PBE+rVV10L gives S substituting for N in osbornite (TiN) (on 1 of 16 sublattice sites) a density of states within about 0.4 eV of the Fermi level of 0.414 states/eV per atom.
r2SCAN+rVV10 gives a 2D sheet of MoSeTe [P63mc, No. 186] (3-layer stack) (remark: doubtful) an electron affinity of 5.6 eV.
DFT (PBE) gives Ta3Se3S [Cm, No. 8] a formation energy of -0.7 eV per atom.
DFT (PBE) predicts that the (100) surface plane of HfGeO4 [I-4m2, No. 119] (5.8 Å thick) has an ionization energy of 6.4 eV.
DFT (PBE) predicts that the (110) surface plane of Heusler Co2ZnGe (4.0 Å thick) has a work function of 4.7 eV.
PBE+D3(BJ) gives a 2D sheet of ZrSSe [P3m1, No. 156] (number of layers: 1) an ionization energy of 5.8 eV.
DFT-LDA predicts that ordered W0.5Mo0.5SSe [P-6m2, No. 187] has a theoretical widest gap near the Fermi level of 0.765 eV and a theoretical gap between filled and empty levels of 0.765 eV. In the lab, W0.5Mo0.5SSe (alloy, P63/mmc) shows an optical gap of 1.74 eV (nanostructure, UV-Vis absorbance).
DFT (PBEsol) gives Mg substituting for Ag in CoAg [R-3m] (1 in 16) a density of states within about 0.4 eV of the Fermi level of 1.106 states/eV per atom, a spin polarisation near the Fermi level of -71.76 %, a net spin moment of the cell of 26.57 μB and a largest spin moment on one atom of 1.784 μB.
HSE06@PBE gives the (11-20) surface of Na2PdC2 [P-3m1] (8.9 Å film) a theoretical smallest direct gap of 1.655 eV. In the lab, bulk Na2PdC2 (P-3m1) shows a smallest direct gap of 2.09 eV (powder, diffuse reflectance).
DFT (PBE) gives a neutral H interstitial in ScGaN2 [Cm] (under +1% of biaxial strain in the (11-20) plane, 32-atom cell) a largest shift of a host atom of 0.918 Å.
DFT (PBE) predicts that TiSiC2 [P3m1] (remark: doubtful: it includes the strain energy of another functional's geometry) has a formation energy of -0.1 eV per atom.
HSE03 predicts that 1T-SnSe2 has a theoretical smallest direct gap of 1.389 eV. In experiments on SnSe2 (P-3m1), the smallest direct gap is 1.62 eV (CdI2 type, single crystal, 300 K, forbidden direct transitions, optical absorption edge).